* bcc Rb: PBEsol average volume per atom 86.2 Å3/atom [measured: volume 87.10 Å³/atom (5 K, diffraction)]